crystal	symmetry	case	functional	remark	result	experimental value
In4CuIr	#123	-	GGA-PBEsol	-	atomic volume 21 Å³/atom	-
Mn2La2O3Te2	#139	-2.4% biaxial strain in the (100) plane, other dimensions held	HSE	without LO-TO splitting	maximum zone-center phonon frequency (no LO-TO splitting) 471 cm⁻¹	-
anatase HfO2	I41/amd	-	LAK	-	calculated minimum direct energy gap 5.485 eV	HfO2 (phase not stated): smallest direct gap 5.9 eV
NbMoSi4	C2/m	at 1.5 GPa	r²SCAN	-	average DOS within approximately ±0.2 eV of the Fermi level 0.264 states/eV per atom	-
Y2AuCu	Amm2	-	LDA	-	atomic volume 21 Å³/atom	-
RbBrF6	#166	-	HSE	without LO-TO splitting	maximum zone-center phonon frequency (no LO-TO splitting) 595 cm⁻¹	RbBrF6 (R-3): highest zone-centre phonon 564 cm⁻¹ (powder, Raman spectroscopy at room temperature)
RaLi2SiS4	#121	-	r²SCAN	-	lattice constant a 6.659 Å; c-axis lattice parameter 8.288 Å; mass density 3.581 g/cc; average nearest-neighbor distance 2.381 Å	-
Zn4Pd3Rh	#123	-	PET-OMat-S (machine-learned potential)	-	E_form -0.6 eV atom⁻¹	-
Rh3V	#221	-1.5% uniaxial strain along [111]	HSE	-	atomic volume 13 Å³/atom	unstrained Rh3V (Pm-3m): volume 13.55 Å³/atom (diffraction)
Ge3Si11	#160	+0.8% uniaxial strain along [1-100]	Tersoff (force field)	without LO-TO splitting	maximum zone-center phonon frequency (no LO-TO splitting) 520 cm⁻¹	-
Cu2MgCa3	#123	-1% biaxial strain in the (100) plane	r2SCAN+D3(BJ)	-	atomic volume 24 Å³/atom	-
CdCa2TeO6	#146	-	r2SCAN+D4	without LO-TO splitting	maximum zone-center phonon frequency (no LO-TO splitting) 714 cm⁻¹	-
ZnCd2Mg2Se5	#44	-	GGA-PBEsol	doubtful	εs 9	-
Cs4Na4PoTe3	I4mm	-	r²SCAN	-	lowest optical phonon frequency at Γ (imaginary shown as negative) 36.95 cm⁻¹	-
GaNi2Nd2	#71	-	HISS	-	calculated bandgap 0.0 eV	-
TiAgSn	F-43m	-	HSE	not the ground state	atomic volume 21 Å³/atom	-